DFT results

r2SCAN run on ordered Mg0.25Cd0.5Zn0.25Te (space group Cm, monoclinic) finished: formation enthalpy = -0.67 eV per atom
PBE+U run on MnFeF5 (space group C2/c) finished: a = 8.783 Å, unit cell dimension b = 6.388 Å, length of lattice vector c = 7.611 Å, conventional unit cell angle β = 115.9 °
MACE-MPA-0 (machine-learned potential) run on Pd3Pt3Si2 (space group Pmmm, orthorhombic) finished: average volume per atom = 14.6 Å^3/atom
SevenNet-0 (machine-learned potential) run on HfZrNi6B (space group P4mm) finished: single-crystal elastic constant C44 = 49.40 GPa
MACE-MPA-0 (machine-learned potential) run on Cu6GaPt (space group P4/mmm, tetragonal), -2% (110) biaxial strain finished: energy difference ΔE with respect to the unstrained lattice = 6.843 meV atom⁻¹, average in-plane stress (tensile positive) = -4.317 GPa
LDA run on ordered Zn0.5Cd0.5Te (space group P-4m2, tetragonal), +3.6% (001) biaxial strain finished: strain along the (001) plane normal = -4.591 %
rSCAN run on Si5C3Ge2 (space group R3m) (remark: doubtful: it includes the strain energy of another functional's geometry) finished: formation enthalpy = 0.18 eV per atom
RPBE run on cubic O3SnSr (remark: doubtful: the gap is so narrow that the bands may be inverted) finished: directionally averaged hole effective mass (harmonic mean) = 1.099 m0
PBEsol run on K2AgCoF6 (space group Fm-3m) finished: total magnetic moment per atom = 0.34 μB/atom
PBEsol run on STe8 (space group C2, monoclinic) finished: a = 7.361 Å, unit cell dimension b = 4.310 Å, length of lattice vector c = 17.41 Å, calculated density = 6.330 g/cm^3, average nearest-neighbor distance = 2.772 Å, conventional unit cell angle β = 90.23 °
r2SCAN+rVV10 run on Se (space group P3121), -1.5% biaxial strain in the (0001) plane finished: average volume per atom = 26.3 Å^3/atom; vs measured: unstrained Se (P3221): volume = 27.10 Å³/atom (diffraction)
PBEsol run on B1 CsF, +4.5% (001) biaxial strain, out-of-plane dimension fixed (remark: without LO-TO splitting) finished: highest phonon wavenumber at q = 0 (without LO–TO splitting) = 118 cm^-1; vs measured: CsF (Fm-3m): highest zone-centre phonon = 127 cm⁻¹ (film, far-infrared transmission)
PET-OMat-S (machine-learned potential) run on LaRu2Si2 (space group I4/mmm, tetragonal) finished: average volume per atom = 18.0 Å^3/atom
PBE run on ordered Sn0.75Ge0.25O2 (space group Cmmm, orthorhombic) finished: electron effective mass = 0.16 m0
PBE run on Ba2O6TaTi (space group P4/mmm, tetragonal), +2% (001) biaxial strain, out-of-plane dimension fixed finished: average nearest-neighbor distance = 2.211 Å, min. Ta–1NN distance = 2.010 Å, maximum first-shell bond length around tantalum = 2.080 Å
r2SCAN run on Cd5O6Zn (space group P-3m1, trigonal), pressure: 5 GPa finished: average volume per atom = 12.2 Å^3/atom
r2SCAN run on Ge2PbC3 (space group P3m1) finished: average volume per atom = 14.4 Å^3/atom
GW (G0W0 from PBE) run on ordered Mg0.5Cd0.5S0.5Se0.5 (space group Pmm2, orthorhombic), -1% (001) biaxial strain finished: calculated Eg (direct) = 2.781 eV
PBEsol run on ordered In0.5GaAl0.5O3 (space group R3, rhombohedral) finished: directionally averaged hole effective mass (harmonic mean) = 1.636 m0
GFN1-xTB (tight binding) run on ordered W0.25Mo0.75S2 (space group Imm2, orthorhombic), -2% (010) biaxial strain finished: directionally averaged hole effective mass (harmonic mean) = 1.288 m0
PBEsol run on ordered IrAl0.25Ga0.75 (space group Im-3m, cubic) finished: formation enthalpy = -0.53 eV per atom
LDA run on OZn, shear strain of +4.5% between the [11-20] and [0001] directions finished: calculated Eg (direct) = 0.762 eV; vs measured: unstrained OZn (wurtzite, P63mc): band gap = 3.37 eV
PBEsol run on AlGaInSb3 (space group Imm2, orthorhombic), -1% (100) biaxial strain finished: lowest q = 0 optical phonon frequency ν_opt (minus sign if imaginary) = 38.89 cm^-1
rev-vdW-DF2 run on ordered Sn0.5Ge0.5O (space group P4/nmm, tetragonal) finished: average volume per atom = 16.0 Å^3/atom
PET-MAD-S 1.6 (machine-learned potential) run on Cu4MgS5 (space group I-4, tetragonal) finished: lowest q = 0 optical phonon frequency ν_opt (minus sign if imaginary) = 89.13 cm^-1
LDA run on NbSSe, two-dimensional crystal, uniaxial strain of +4.5% in the sheet plane, transverse to the shortest primitive vector finished: near-Fermi-level density of states (DOS, window half-width ≈ 0.2 eV) = 0.910 states/eV per atom, energy difference ΔE with respect to the unstrained lattice = 17.55 meV atom⁻¹, in-plane uniaxial stress (+ tensile, − compressive) = 3.983 N/m
PBEsol run on Fe2O3 (space group R-3c), +1.5% biaxial strain in the (10-10) plane finished: total magnetic moment per atom = 0.40 μB/atom; vs measured: unstrained Fe2O3 (maghemite): saturation moment per atom = 0.476 μB (powder)
WC run on rock-salt NZr, +1.6% (001) biaxial strain finished: calculated band-gap energy = 0.00 eV; vs measured: unstrained NZr (Fm-3m): band gap = 0 eV (a metal, no gap)
SevenNet-l3i5+D3(BJ) (machine-learned potential) run on NaSi (space group C2/c, monoclinic), +2.4% (001) biaxial strain, out-of-plane dimension fixed finished: energy difference ΔE with respect to the unstrained lattice = 4.301 meV atom⁻¹, average in-plane stress (tensile positive) = 1.241 GPa
PBE+D3(BJ) run on MoSSe (space group P6_3mc, hexagonal), +1.6% strain along the [1-100] axis, no transverse cell relaxation finished: calculated Eg (direct) = 1.513 eV
MACE-MPA-0 (machine-learned potential) run on delta-Pd2Al3 (space group P-3m1) finished: average volume per atom = 16.2 Å^3/atom
WC run on Co (space group Im-3m, cubic) finished: total magnetic moment per atom = 1.68 μB/atom; vs measured: saturation moment per atom = 1.41 μB (bcc)